First-principles data

With PBEsol, we obtain for cubic Ti-Mn-Ga compound TiMn$_2$Ga (space group Fm$\bar{3}$m) (same cell size and shape as WMn$_2$Ga) a density of states within about 0.2 eV of the Fermi energy of 0.555 states/eV per atom, a Fermi velocity averaged over the Fermi surface of 1.972 10⁵ m/s, a spin polarisation near the Fermi level of -84.75 % and a maximum local spin moment of 1.747 Bohr magnetons.
Calculations on tetragonal Zr$_3$GeO$_8$ (space group I$\bar{4}$2m) with rigid-ion Morse (force field) yield an average volume per atom of 11.1 A^3/atom. Measurements on Zr3GeO8 (I-42m) find a volume of 10.91 Å³/atom (diffraction).
Calculations on AlB2-type yttrium diboride with MACE-MPA-0 (machine-learned potential) (remark: without LO-TO splitting) yield a highest optical phonon frequency at Γ of 597 cm⁻¹.
Calculations on hexagonal Pd-Zn compound PdZn$_5$ (space group P$\bar{6}$2m) with HSE06 yield an incompressibility of 102 GPa.
Calculations on Pd2Te2I3Br (space group Pm) with GAM yield a density of states within about 0.4 eV of the Fermi energy of 0.208 states/eV per atom.
With LDA+SOC, we obtain for double perovskite barium zinc tungstate (biaxially strained by +3.6% in the (110) plane) a calculated band gap of 2.85 eV.
With GW (G₀W₀@r2SCAN), we obtain for monoclinic calcium titanium fluoride CaTiF$_5$ (space group C2/c) a calculated band gap of 4.84 eV.
Calculations on rhombohedral mercury aluminum bismuth oxide Hg$_2$AlBiO$_6$ (space group R3) with LDA yield a density of states within about 0.2 eV of the Fermi energy of 0.388 states/eV per atom.
Calculations on cubic iron germanide Fe$_3$Ge (space group Pm$\bar{3}$m) with TPSS yield an average volume per atom of 11.7 A^3/atom. Measurements on Fe3Ge (P63/mmc) find a volume of 12.21 Å³/atom (diffraction).
Calculations on orthorhombic Zr$_3$SiSe (space group Cmcm) (biaxially strained by +2.4% in the (001) plane) with r2SCAN yield a density of states within about 0.2 eV of the Fermi energy of 0.585 states/eV per atom, an energy difference ΔE with respect to the unstrained lattice of 10.73 meV atom⁻¹ and a mean in-plane stress (negative in compression) of 2.961 GPa.
Calculations on Zr4Rh4Bi3Sb (space group P-43m) with LDA yield an E$_f$ of -0.79 eV atom⁻¹.
With PBEsol, we obtain for monoclinic sodium lithium zirconium oxide Na$_2$Li$_2$ZrO$_4$ (space group C2/m) (remark: without LO-TO splitting) a highest optical phonon frequency at Γ of 618 cm⁻¹.
With r2SCAN, we obtain for KCdClBr2 (space group P21/m) an E$_f$ of -1.60 eV atom⁻¹.
With HSE06, we obtain for orthorhombic Ta-Al-Sn compound TaAlSn (space group Imma) a calculated band gap of 0.00 eV.
Calculations on monoclinic ordered Mg$_{0.5}$Cd$_{0.25}$Zn$_{0.25}$Te (space group Cm) with AM05 yield a calculated band gap of 1.40 eV.
Calculations on rhombohedral ordered In$_{0.5}$Ga$_{0.5}$N (space group R$\bar{3}$m) (under 6 GPa) with MN15-L yield a calculated band gap of 1.31 eV. Experiment gives In0.5Ga0.5N (alloy, wurtzite, P63mc) a band gap of 1.75 eV (film, 295 K, optical absorption).
With SOGGA, we obtain for cubic Mn-Pd-In compound MnPd$_2$In (space group Fm$\bar{3}$m) a density of states within about 0.2 eV of the Fermi energy of 0.472 states/eV per atom, a Fermi velocity averaged over the Fermi surface of 6.956 10⁵ m/s, a spin polarisation near the Fermi level of -21.69 % and a maximum local spin moment of 3.852 Bohr magnetons. Experimentally, it has an ordered moment of 4.3 μB (cubic, for Mn, 4.2 K).
Calculations on tetragonal yttrium scandium indium oxide Y$_2$ScInO (space group P4/mmm) with OFR2 yield an average volume per atom of 20.0 A^3/atom.
With r2SCAN, we obtain for cubic Ta-Ni-Ga compound TaNi$_4$Ga (space group F$\bar{4}$3m) a density of states within about 0.2 eV of the Fermi energy of 0.864 states/eV per atom, an unscreened plasma energy averaged over polarisation directions of 2.442 eV and a product of resistivity and electron mean free path, averaged over directions of 14.34 10⁻¹⁶ Ω m².
Calculations on orthorhombic zirconium orthogermanate (space group Cmmm) with WC yield a m$_h$* (harmonic average over directions) of 1.686 m_e.
With AK13, we obtain for Ca4Po3Te (space group Pm-3m) (+3.6% biaxial strain in the (001) plane, other dimensions held) a calculated direct band gap of 2.832 eV.
With HSE06, we obtain for orthorhombic Ag-Zr-Zn compound AgZrZn$_2$ (space group Amm2) (remark: doubtful: it includes the strain energy of another functional's geometry) an E$_f$ of -0.10 eV atom⁻¹.
With vdW-DF3-opt1, we obtain for Zn3HgSn8 (space group Pm-3m) (remark: doubtful) a density of states within about 0.4 eV of the Fermi energy of 0.339 states/eV per atom.
Calculations on tetragonal LuCoPO (space group P4/nmm) (+1.5% (001) biaxial strain, out-of-plane dimension fixed) with PBEsol+DMFT yield a highest long-lived on-site d-electron moment in the paramagnetic (PM) phase of 0.280 Bohr magnetons, a largest instantaneous d-shell magnetic moment of 1.405 Bohr magnetons and a quasiparticle mass enhancement of 1.504.
With r2SCAN, we obtain for MgPd2Ag (space group Fm-3m) a ρ of 9.043 g/cm3, an average nearest-neighbor distance of 2.740 angstrom, a unit-cell parameter a of 6.328 angstrom and a mean bond length between the Ag site and its 8 nearest neighbours of 2.740 angstrom.
Calculations on tetragonal Ta-Pt-Zn compound TaPt$_3$Zn$_2$ (space group P4/mmm) with PET-OMat-S (machine-learned potential) yield an incompressibility of 181 GPa.
Calculations on orthorhombic Pd-Cd compound PdCd$_3$ (space group Fmmm) with PET-MAD-S 1.6 (machine-learned potential) yield a max. Γ phonon freq. (computed cell) of 169.1 cm⁻¹.
With HSE06, we obtain for tetragonal tantalum gallium phosphide TaGaP (space group P4/nmm) an E$_f$ of -0.53 eV atom⁻¹.
Calculations on monoclinic calcium lanthanum titanium oxide CaLa$_2$TiO$_6$ (space group C2/m) with PBEsol yield an E$_f$ of -3.38 eV atom⁻¹.
Calculations on trigonal Mo-Co-Au compound MoCo$_2$Au$_2$ (space group P$\bar{3}$m1) with LAK (remark: doubtful: it includes the strain energy of another functional's geometry) yield an E$_f$ of 0.31 eV atom⁻¹.
Calculations on orthorhombic Tl$_2$H$_2$I$_3$Br (space group Fmm2) (biaxially strained by -1% in the (001) plane) with PET-MAD-S 1.6 (machine-learned potential) yield an energy difference ΔE with respect to the unstrained lattice of 0.605 meV atom⁻¹ and a mean in-plane stress (negative in compression) of -0.305 GPa.
With PBEsol, we obtain for monoclinic strontium hafnium zirconium oxide Sr$_2$HfZr$_2$O$_8$ (space group C2/m) an average volume per atom of 15.0 A^3/atom.